DFT results

YLaO3 (P3m1), under an applied pressure of 5 GPa / DFT-PBEsol / change in volume -3.558 %
PtCo2Fe (C2/m) / SCAN / density of states within about 0.2 eV of the Fermi level 0.655 states/eV per atom / mean Fermi velocity 4.358 10⁵ m/s / spin polarisation near the Fermi level -52.71 % / largest spin moment on one atom 3.062 μB
W3MoSi8 (P2/m) / optB86b-vdW / density of states within about 0.4 eV of the Fermi level 0.130 states/eV per atom
Ti2ZrO6 (C2), (100) biaxial strain, ε = +1.5% / DFT-PBEsol (remark: doubtful) / hole mass (harmonic mean over directions) 1.721 m_e
ZrRu3C (Pm-3m) / optB86b-vdW / density of states within about 0.2 eV of the Fermi level 0.308 states/eV per atom / shear modulus (Hill average) 164.9 GPa / Young's modulus (Hill average) 412.4 GPa / elastic constant C11 542.6 GPa / elastic constant C12 141.7 GPa / elastic constant C44 144.7 GPa
TiZrPbSnO6 (Imm2), (001) plane strained biaxially by +2.4%, remaining dimensions unchanged / DFT-PBEsol / hole mass (harmonic mean over directions) 0.626 m_e / energy relative to the unstrained cell 13.86 meV/atom / mean in-plane stress, positive in tension 6.907 GPa
LiBa2SbO4 (P4/mmm) / SevenNet-0 (machine-learned potential) (remark: without LO-TO splitting) / top optical phonon 569 cm-1
Co4Fe (I4/mmm), +2% [100] uniaxial strain / DFT-PBEsol / net moment 1.77 μB/atom; vs measured: unstrained Fe0.2Co0.8 (alloy): saturation moment per atom = 1.95 μB
Pt3Ru5 (Pmm2), -2% [100] uniaxial strain / DFT-PBE / lattice constant a 2.700 Å / lattice constant b 4.413 Å / lattice constant c 9.635 Å / density 15.78 g/cm³ / mean distance to the nearest neighbour 2.689 Å / shortest distance from Pt to its first shell of neighbours 2.696 Å
MoW5N6 (P3m1), strained +3.38% in shear between [0001] and [1-100] / DFT-PBEsol / mean distance to the nearest neighbour 1.986 Å / shortest distance from N to its first shell of neighbours 1.974 Å / longest distance from N to its first shell of neighbours 2.083 Å
Cd3Cu3VTi (P4mm) / SevenNet-0 (machine-learned potential) (remark: doubtful: it relaxed to a cell whose proportions differ from the given one's by over 8%) / shear modulus (Hill average) 26.64 GPa / Young's modulus (Hill average) 72.87 GPa / elastic constant C11 125.7 GPa / elastic constant C12 64.91 GPa / elastic constant C13 81.64 GPa / elastic constant C33 120.4 GPa
perovskite ZnKF3 (Pm-3m) / DFT-PBEsol / bulk modulus 83 GPa; vs measured: bulk modulus = 79.97 GPa (cubic perovskite, 295 K, adiabatic, from single-crystal elastic constants, ultrasonic pulse)
Ta2V2Ni2O9 (P-3c1) / PBE+U / lattice constant a 5.211 Å / lattice constant c 14.51 Å
Si3C2Sn (P3m1), (0001) plane strained biaxially by +2.4%, remaining dimensions unchanged / DFT-PBE / mean distance to the nearest neighbour 2.018 Å / shortest distance from Sn to its first shell of neighbours 2.243 Å / longest distance from Sn to its first shell of neighbours 2.243 Å
Al8P2As3Sb3 (P3m1), +1.2% [0001] uniaxial strain / PET-MAD-S 1.6 (machine-learned potential) / volume 24.8 Å³/atom
Ni6Pd2GeSi7 (Pm) / DFT-PBEsol / energy of formation -0.55 eV/atom
RuGe (Pm-3m), +2.4% uniaxial strain along [001], other dimensions held / PET-OMat-S (machine-learned potential) / lowest optical phonon at the zone centre (negative if imaginary) 141.7 cm⁻¹
Ta2MnMg2O8 (C2/c) / PBE+U / largest spin moment on one atom 4.620 μB
Ti2ZrHfSi8 (Cm), (001) biaxial strain, ε = +1.6% / DFT-PBE / volume 15.8 Å³/atom
NaHgAs (P4/nmm) / DFT-PBEsol / density of states within about 0.2 eV of the Fermi level 0.167 states/eV per atom
ScN (Fm-3m), keeping the TiN lattice / DFT-PBE (remark: without LO-TO splitting) / top optical phonon 449 cm-1; vs measured: ScN (Fm-3m): highest zone-centre phonon = 340.7 cm⁻¹ (film, spectroscopic ellipsometry)
Mg2STe (P4/mmm) / DFT-PBE / theoretical smallest direct gap 1.244 eV
PbSO4 (Pmn2_1) / PW91 (remark: doubtful: it includes the strain energy of another functional's geometry) / energy of formation -1.53 eV/atom; vs measured: PbSO4 (Pnma): formation enthalpy = -216.2 kcal/mol, or -1.563 eV/atom (298 K)
In4ZnMgO8 (F-43m) / DFT-PBEsol / theoretical smallest direct gap 1.396 eV
BaMgBiCl (P4/nmm) / RPBE / theoretical band gap 0.00 eV
CoRuGeSi (P4mm) / SevenNet-0 (machine-learned potential) / bulk modulus 195 GPa
Ru3LaSi2 (P6/mmm), P63/m starting geometry / SevenNet-0 (machine-learned potential) / volume 16.9 Å³/atom; vs measured: Ru3LaSi2 (P63/m): volume = 16.55 Å³/atom (diffraction)
B2 CoAl (Pm-3m), +3% uniaxial strain along [111] / DFT-PBEsol / lattice constant a 2.841 Å / density 6.228 g/cm³ / mean distance to the nearest neighbour 2.441 Å / shortest distance from Al to its first shell of neighbours 2.441 Å / longest distance from Al to its first shell of neighbours 2.518 Å / mean transverse strain -0.556 %; vs measured: unstrained CoAl (CsCl type, Pm-3m): a = 2.86 Å; unstrained CoAl (Pm-3m): density = 6.1 g/cm³
cubic PbCsBr3 (Pm-3m), +2.4% [110] uniaxial strain / DFT-PBE / density 4.413 g/cm³ / mean distance to the nearest neighbour 3.242 Å / shortest distance from Br to its first shell of neighbours 3.001 Å / longest distance from Br to its first shell of neighbours 3.016 Å / mean transverse strain -0.869 %; vs measured: unstrained PbCsBr3 (orthorhombic, Pnma): density = 4.86 g/cm³
CuHf (Pm-3m) / DFT-PBEsol / volume 16.3 Å³/atom
TaNbP2 (Pc) / PET-MAD-S 1.6+D3(BJ) (machine-learned potential) / volume 15.6 Å³/atom
CdTi2N2 (P4mm), under an applied pressure of 10 GPa / DFT-PBE / density of states within about 0.2 eV of the Fermi level 0.445 states/eV per atom